* Cs2ZrSeCl4 [P4mm]: DFT-r2SCAN theoretical minimum direct band gap 2.53 eV
* AgSbS₂ [Fd-3m]: r2SCAN+rVV10 theoretical minimum direct band gap 1.40 eV [experiment: AgSbS2 (miargyrite, monoclinic, Cc): band gap = 1.72 eV (powder, diffuse reflectance spectroscopy)]
* LiBeF3 [R3c]: DFT-HSE06 theoretical minimum direct band gap 10.05 eV
* LiSiBO4 [I-4]: DFT-HSE06 theoretical minimum direct band gap 9.04 eV
* Ba₃HfO₅ [P4/mmm]: DFT-HSE06 theoretical minimum direct band gap 4.13 eV
* Lu(BF₄)F₂ [Pca2₁]: DFT-HSE06 theoretical minimum direct band gap 9.88 eV
* Ag2BaSiTe4 [I-42m]: DFT-HSE06 theoretical minimum direct band gap 0.62 eV
* Ca₂Mg₂WSb₂O₁₂ [C2/m]: DFT-HSE06 theoretical minimum direct band gap 4.44 eV